{"compound": "TiZnIn₂", "space_group": "No. 123", "method": "DFT-HSE06", "remark": "doubtful: differences from other cells or methods may come from unequal k-meshes, smearings or other settings", "stiffness matrix element C44 [GPa]": 46.20}
{"compound": "La3Sn", "space_group": "Pm-3m", "method": "mTASK", "remark": "doubtful", "average Fermi velocity [10⁵ m/s]": 4.082}
{"compound": "YPdAs", "space_group": "No. 216", "system": "on the lattice of YPdSb", "method": "DFT-HSE06", "calculated min. direct gap [eV]": 0.214}
{"compound": "Sn₄S₃Se", "space_group": "No. 47", "method": "DFT (LDA)", "E_f [eV atom⁻¹]": -0.52}
{"compound": "1T-TaTe₂", "space_group": "No. 164", "method": "rVV10", "DOS within ~0.2 eV of EF [states/eV per atom]": 0.654, "average Fermi velocity [10⁵ m/s]": 4.711}
{"compound": "Cd₂ZnS₃", "space_group": "No. 186", "method": "DFT-r2SCAN", "volume per atom [Å^3/atom]": 23.4}
{"compound": "Mg2Zn3S3Te2", "space_group": "R3m", "method": "OFR2", "remark": "doubtful: it includes the strain energy of another functional's geometry", "E_f [eV atom⁻¹]": -0.86}
{"compound": "SrCaNiGa", "space_group": "R3m", "method": "SevenNet-l3i5 (machine-learned potential)", "E_f [eV atom⁻¹]": -0.29}
{"compound": "W₄S₃Se₅", "space_group": "No. 156", "method": "HSE06+D3(BJ)", "calculated min. direct gap [eV]": 1.139}
{"compound": "TiNbCN", "space_group": "No. 164", "system": "on the lattice of TiMoCN", "method": "HSE12", "DOS within ~0.2 eV of EF [states/eV per atom]": 0.214}
{"compound": "Rb₂NbSeCl₅", "space_group": "No. 107", "method": "DFT-r2SCAN", "hole conductivity effective mass (directional harmonic mean) [m_e]": 1.357}
{"compound": "K4GaBr5", "space_group": "I4", "method": "PET-OMat-S (machine-learned potential)", "remark": "without LO-TO splitting", "highest-frequency Γ mode without LO–TO splitting [cm⁻¹]": 116}
{"compound": "PdNiGe", "space_group": "No. 129", "method": "DFT-HSE06", "DOS within ~0.2 eV of EF [states/eV per atom]": 0.133}
{"compound": "Zr₄TiGa", "space_group": "No. 123", "method": "PET-OMat-S (machine-learned potential)", "lowest optical phonon frequency at Γ (imaginary shown as negative) [cm⁻¹]": 62.38}
{"compound": "Ca₃PBr₃", "space_group": "No. 221", "system": "-1% uniaxial strain along [001]", "method": "DFT (LDA)", "remark": "without LO-TO splitting", "highest-frequency Γ mode without LO–TO splitting [cm⁻¹]": 256}
{"compound": "Cs₂NbO₃F", "space_group": "No. 107", "system": "on the lattice of Rb2NbO3F", "method": "r²SCAN+D3(BJ)-ATM", "calculated electronic band gap [eV]": 2.10}
{"compound": "Al₃NP₂", "space_group": "No. 156", "system": "at 20 GPa", "method": "DFT-PBEsol", "lowest optical phonon frequency at Γ (imaginary shown as negative) [cm⁻¹]": 28.23}
{"compound": "Mn₈B₃C", "space_group": "No. 89", "method": "MACE-MPA-0 (machine-learned potential)", "E_f [eV atom⁻¹]": -0.34}
{"compound": "BeZn3S4", "space_group": "I-42m", "method": "DFT-r2SCAN", "calculated min. direct gap [eV]": 3.389}
{"compound": "zincblende CdSe", "method": "DFT-HSE06", "calculated electronic band gap [eV]": 1.50, "experiment": "band gap = 1.7 eV (zincblende, 300 K)"}
{"compound": "La₂Fe₂Al₂C", "space_group": "No. 12", "method": "OFR2", "volume per atom [Å^3/atom]": 18.5}
{"compound": "Ru₅Cu", "space_group": "No. 187", "method": "MACE-MPA-0 (machine-learned potential)", "stiffness matrix element C44 [GPa]": 115.8, "polycrystalline Poisson's ratio ν (Hill average)": 0.276, "longitudinal sound velocity vl (polycrystalline) [km/s]": 6.422, "S-wave velocity of the polycrystalline material [km/s]": 3.574, "Debye temperature derived from elastic moduli [K]": 495.3}
{"compound": "TaMoGe₂Si₂", "space_group": "No. 38", "method": "DFT-HSE06", "E_f [eV atom⁻¹]": -0.30}
{"compound": "SrCaPt2Al", "space_group": "Imm2", "method": "DFT-PBEsol", "Debye temperature derived from elastic moduli [K]": 250.7}
{"compound": "AlBN₂", "space_group": "No. 160", "system": "at 10 GPa", "method": "SCAN", "volume per atom [Å^3/atom]": 7.8}
{"compound": "RbLiZnF₆", "space_group": "No. 149", "system": "-1.5% uniaxial strain along [0001]", "method": "DFT-PBEsol", "E(ε) − E(0) [meV atom⁻¹]": 0.317, "σ_uniaxial (tensile > 0) [GPa]": -0.403}
{"compound": "rocksalt ZnSe", "system": "+2% biaxial strain in the (001) plane", "method": "TPSS", "volume per atom [Å^3/atom]": 19.2, "experiment": "unstrained ZnSe (F-43m): volume = 22.55 Å³/atom (diffraction)"}
{"compound": "LaYOs₄", "space_group": "No. 216", "method": "DFT-PBEsol", "DOS within ~0.2 eV of EF [states/eV per atom]": 1.145, "G_VRH [GPa]": 12.50, "Young's modulus (Voigt–Reuss–Hill average) [GPa]": 36.78, "stiffness matrix element C11 [GPa]": 214.8, "stiffness matrix element C12 [GPa]": 210.8, "stiffness matrix element C44 [GPa]": 32.63}
{"compound": "Li₃LuBr₆", "space_group": "No. 146", "method": "DFT-PBEsol", "remark": "without LO-TO splitting", "highest-frequency Γ mode without LO–TO splitting [cm⁻¹]": 274}
{"compound": "BaLaAuO4", "space_group": "I4mm", "method": "DFT-HSE06", "remark": "without LO-TO splitting", "highest-frequency Γ mode without LO–TO splitting [cm⁻¹]": 731}
{"compound": "Ga₂Al₄P₃As₃", "space_group": "No. 115", "method": "DFT-PBEsol", "calculated min. direct gap [eV]": 1.258}
{"compound": "β-GaSe", "space_group": "P63/mmc", "method": "HSE06+D3", "lowest optical phonon frequency at Γ (imaginary shown as negative) [cm⁻¹]": 12.57}